hexagonal Gd2O3, -1.5% uniaxial strain along [1-100] | SevenNet-0 (machine-learned potential) | lowest optical phonon at the zone centre (negative if imaginary) 93.64 cm⁻¹
NiCu2 (I4/mmm, tetragonal), on the lattice of PtCu2 | GGA-PBEsol | mean distance to the nearest neighbour 2.532 Å | mean distance from the Ni site to its 12 nearest neighbours 2.612 Å
Ga2ZnO4 (Fd-3m), on the lattice of Sc2ZnO4 | GGA-PBE | mean distance to the nearest neighbour 2.097 Å | mean distance from the Ga site to its 6 nearest neighbours 2.095 Å
CaCu5-type LaCo5, +0.75% biaxial strain in the (0001) plane | GGA-PBE | density of states within about 0.2 eV of the Fermi level 1.701 states/eV per atom | spin polarisation near the Fermi level -81.23 % | largest spin moment on one atom 1.516 μB | energy relative to the unstrained cell 0.813 meV/atom | mean in-plane stress, positive in tension 1.070 GPa [experimental value: unstrained LaCo5 (P6/mmm): ordered moment = 1.76 μB (for Co, 293 K, time-of-flight neutron powder diffraction)]
Ga5Al5C6As2 (P3m1, trigonal), -0.5% biaxial strain in the (0001) plane | GGA-PBEsol | density of states within about 0.4 eV of the Fermi level 0.119 states/eV per atom | energy relative to the unstrained cell 0.795 meV/atom | mean in-plane stress, positive in tension -1.488 GPa
gamma-Ge3N4 (Fd-3m), +1.5% biaxial strain in the (001) plane, other dimensions held | GGA-PBEsol (remark: without LO-TO splitting) | top optical phonon 787 cm⁻¹ [experimental value: unstrained Ge3N4 (Fd-3m): highest zone-centre phonon = 854 cm⁻¹ (polycrystal, Raman)]
rock-salt InN (Fm-3m, cubic), +1.6% uniaxial strain along [001] | GGA-PBEsol | theoretical band gap 0.00 eV [experimental value: unstrained InN (P63mc): band gap = 0.7 eV (photoluminescence)]
rhombohedral Sb (R-3m, rhombohedral), -1.5% biaxial strain in the (0001) plane, other dimensions held | GGA-PBE | energy relative to the unstrained cell 5.267 meV/atom | mean in-plane stress, positive in tension -1.724 GPa
RuRhCo2 (Cmmm, orthorhombic) | GGA-PBE | density of states within about 0.2 eV of the Fermi level 1.335 states/eV per atom | mean Fermi velocity 3.600 10⁵ m/s | spin polarisation near the Fermi level -1.56 % | largest spin moment on one atom 0.925 μB
HgMnTe2 (R3m, rhombohedral) | GGA-PBE (remark: not the ground state) | density 6.198 g/cm³ | mean distance to the nearest neighbour 2.771 Å | lattice constant a 4.618 Å | lattice constant c 22.23 Å | mean distance from the Hg site to its 4 nearest neighbours 2.868 Å
beta-HfNCl | rev-vdW-DF2 | theoretical smallest direct gap 2.500 eV [experimental value: smallest direct gap = 4.0 eV (powder, optical spectroscopy)]
awaruite (Ni3Fe), at 7.5 GPa | r2SCAN meta-GGA | net moment 1.30 μB per atom [experimental value: Ni3Fe (Cu3Au type, Pm-3m) at ambient pressure: saturation moment per atom = 1.2 μB (ordered, approximate)]
YTaIBr7 (P1, triclinic) | r2SCANh | theoretical band gap 2.06 eV
Bi2O2Se (I4/mmm, tetragonal) | GGA-PBEsol | elastic constant C33 126.3 GPa | elastic constant C44 19.11 GPa | Poisson's ratio (Hill average) 0.325 | longitudinal speed of sound in a polycrystal 3.727 km/s | transverse speed of sound in a polycrystal 1.898 km/s | elastic Debye temperature 240.6 K [experimental value: Poisson's ratio = 0.36, longitudinal speed of sound = 3541 m/s, transverse speed of sound = 1637 m/s]
BaNCSCl (P21/m, monoclinic) | GGA-PBE | volume 24.3 Å³ per atom [experimental value: volume = 23.32 Å³/atom (diffraction)]
LaPd2As2 (I4/mmm, tetragonal) | DFT-LDA | density of states within about 0.2 eV of the Fermi level 0.313 states/eV per atom